Calculated properties

Task: estimate the DFT-r2SCAN result for the (11-20) face of Cs<sub>2</sub>O (cesium oxide) (space group R-3m, No. 166) (8.5 Å thin film).
Answer: VBM depth below vacuum 1.9 eV

Task: estimate the DFT-r2SCAN result for the (100) face of Nb<sub>2</sub>S<sub>5</sub> (niobium sulfide) (space group C2, No. 5) (7.8 Å thin film).
Answer: VBM depth below vacuum 6.6 eV

Q: What does DFT-PBEsol give for the (001) face of rutile (TiO<sub>2</sub>) (4.4 Å thin film)?
A: The VBM depth below vacuum is 5.4 eV.
As measured, it has an ionisation energy of 7.36 eV (single crystal, (001) face, photoelectron spectroscopy).

Task: estimate the HSE03 result for a sheet of InTe.
Answer: VBM depth below vacuum 5.7 eV

Q: What does DFT-PBEsol give for the (100) face of Zn<sub>5</sub>S<sub>3</sub>Se<sub>2</sub> (space group C2, No. 5) (13.0 Å thin film)?
A: The VBM depth below vacuum is 5.7 eV.

Task: estimate the DFT-r2SCAN result for a sheet of MoWTe<sub>4</sub> (molybdenum tungsten telluride).
Answer: VBM depth below vacuum 5.0 eV

Task: estimate the PBE0@PBE result for a sheet of InSe (indium selenide).
Answer: VBM depth below vacuum 6.1 eV

Task: estimate the DFT (LDA) result for the (010) face of MgZnO<sub>2</sub> (magnesium zinc oxide) (space group Cm, No. 8) (4.9 Å thin film).
Answer: VBM depth below vacuum 5.9 eV

Q: What does DFT (LDA) give for a sheet of Hf<sub>3</sub>Zr<sub>2</sub>S<sub>10</sub> (hafnium zirconium sulfide) (space group C2/m, No. 12) (1 ML)?
A: The VBM depth below vacuum is 6.6 eV.

Q: What does optB88-vdW give for the (001) face of rock salt KH (16.8 Å thin film)?
A: The VBM depth below vacuum is 3.8 eV.

Task: estimate the DFT-PBEsol result for the (100) surface of HfO2 (space group P42/nmc) (5.3 Å film).
Answer: VBM depth below vacuum 4.6 eV

Task: estimate the DFT-PBEsol result for the (100) surface of Ba2PdO3 (space group Immm) (3.9 Å film).
Answer: VBM depth below vacuum 1.4 eV

Task: estimate the HSE06@PBE result for the (101) face of Bi<sub>2</sub>O<sub>2</sub>Se (space group I4/mmm, No. 139) (11.1 Å thin film).
Answer: VBM depth below vacuum 5.1 eV
In the lab, Bi2O2Se (I4/mmm) shows an ionisation energy of 5.1 eV (n-type, valence band level).

Task: estimate the DFT-PBEsol result for the (0001) face of low quartz (SiO<sub>2</sub>) (9.1 Å thin film).
Answer: VBM depth below vacuum 8.4 eV
As measured, SiO2 (amorphous) has an ionisation energy of 9.4 eV.

Q: What does DFT (LDA) give for the (001) face of LiNbO<sub>3</sub> (lithium niobium oxide) (space group C2/c, No. 15) (19.6 Å thin film)?
A: The VBM depth below vacuum is 6.2 eV.

Task: estimate the DFT (LDA) result for a (11-20) film of Hg<sub>2</sub>Zn<sub>3</sub>S<sub>5</sub> (mercury zinc sulfide) (thickness ≈ 8 Å, indices referred to the ordered cell).
Answer: VBM depth below vacuum 6.0 eV